First-principles data

crystal & symmetry & system & method & remark & calculated band gap [eV] & lab value \\
\hline
half-Heusler VFeSb(110) surface & - & 10.2 Å thin film & revTPSS & doubtful & 0.00 & - \\
FeB-type manganese monoboride(001) surface & Pnma, No. 62 & 6.2 Å thin film & DFT-r2SCAN & - & 0.00 & bulk MnB (Pnma): band gap = 0 eV (a metal, no gap) \\
Pb$_{3}$Sn$_{2}$S$_{5}$(010) surface & C2/m, No. 12 & 8.8 Å thin film & DFT-PBEsol & - & 0.51 & - \\
hexagonal trirubidium antimonide(0001) surface & - & 16.7 Å thin film & HSE06@PBE & - & 0.72 & bulk Rb3Sb (β, cubic): band gap = 1.0 eV \\
Al$_{3}$InGa$_{2}$P$_{2}$Sb$_{4}$ & C2, No. 5 & - & PBE0 & - & 1.64 & - \\
plumbous bromide & P$\bar{3}$m1, No. 164 & 2D sheet, N = 3 layers & PBE0@PBE & - & 4.13 & bulk PbBr2 (Pnma): band gap = 4.1 eV (8 K, two-photon excitation spectroscopy) \\
CrVO3 & R3c & - & HSE03 & not the ground state & 2.27 & - \\
Sr & Fm-3m & - & DFT-HSE06 & - & 0.00 & band gap = 0 eV (fcc, a metal, no gap) \\
rock salt nickelous oxide(001) surface & - & 6.1 Å thin film & DFT-PBEsol & not the ground state & 0.00 & bulk NiO (rock salt, Fm-3m): band gap = 3.7 eV \\
CdZn$_{3}$O$_{4}$ & Pm, No. 6 & - & DFT (LDA) & - & 0.44 & CdZn3O4 (alloy, P63mc): band gap = 2.46 eV (film, near-band-edge luminescence) \\
Fe$_{2}$PtNi(110) surface & Pmmm, No. 47 & 6.4 Å thin film & WC & - & 0.00 & - \\
SiSSe & P3m1, No. 156 & - & optB86b-vdW & - & 0.60 & - \\
KSnAs(10$\bar{1}$0) surface & P6$_{3}$mc, No. 186 & 3.6 Å thin film & DFT-HSE06 & - & 1.14 & bulk KSnAs (P63mc): band gap = 0.65 eV (powder, diffuse reflectance) \\
aluminium arsenide & - & (001) slab, thickness ≈ 8 Å & DFT (LDA) & - & 0.00 & - \\
HfZrSe$_{4}$ & - & 2D sheet & DFT-HSE06 & - & 1.05 & - \\
CuSi$_{2}$P$_{3}$(11$\bar{2}$0) surface & P3m1, No. 156 & 5.6 Å thin film & PBE+D4 & - & 0.00 & - \\
zirconium orthogermanate(100) surface & I$\bar{4}$m2, No. 119 & 5.8 Å thin film & DFT-PBEsol & - & 2.42 & - \\
TaV$_{2}$MoO$_{6}$ & R3, No. 146 & - & DFT-PBEsol & doubtful & 0.00 & - \\
CdCl2-type cobaltous chloride & - & 2D sheet, N = 2 layers & rVV10 & - & 0.51 & CoCl2 (R-3m): band gap = 3.9 eV (film, 1 layer, scanning tunnelling spectroscopy at low temperature) \\
CsI3 & Pnma & (001) surface, 10.5 Å film & HSE06@PBE & - & 2.77 & bulk CsI3 (Pnma): band gap = 1.79 eV (single crystal) \\
caesium hexafluoroarsenate & R$\bar{3}$, No. 148 & - & DFT-r2SCAN & - & 6.58 & - \\
PtNiGeSi(110) surface & P4mm, No. 99 & 4.7 Å thin film & DFT-PBE & - & 0.00 & - \\
germanium-III(001) surface & - & 7.1 Å thick hydrogen-passivated film & HSE06@PBE & - & 2.04 & - \\
magnesium monoxide & - & (001) slab, ~8 Å thick, outermost Mg replaced by Ni & r²SCAN+rVV10 & - & 0.70 & - \\
beryllium dichloride & P$\bar{3}$m1, No. 164 & - & HSE06@PBE & - & 7.19 & - \\
CaBe$_{2}$Ge$_{2}$(100) surface & P4/nmm, No. 129 & 6.1 Å thin film & DFT-PBE & - & 0.00 & - \\
ditantalum pentoxide(010) surface & Cmmm, No. 65 & 13.1 Å thin film & DFT-r2SCAN & - & 1.30 & bulk Ta2O5 (phase not stated): band gap = 3.9 eV \\
NaHFCl & R3m, No. 160 & - & PBE0@PBE & - & 6.87 & - \\
Cd$_{2}$SSe(11$\bar{2}$0) surface & P3m1, No. 156 & 4.2 Å thin film & HSE06@PBE & - & 3.12 & - \\
hafnium germanate(010) surface & Cmmm, No. 65 & 10.0 Å thin film & HSE06@PBE & - & 2.54 & - \\
HgPbSTe(11$\bar{2}$0) surface & R3m, No. 160 & 9.6 Å thin film & PBEsol+D3(BJ) & - & 1.28 & - \\
silicon(IV) oxide(100) surface & P2$_{1}$, No. 4 & 4.3 Å thin film & PBE0@PBE & - & 8.23 & bulk SiO2 (quartz, P3121): band gap = 9.0 eV (approximate) \\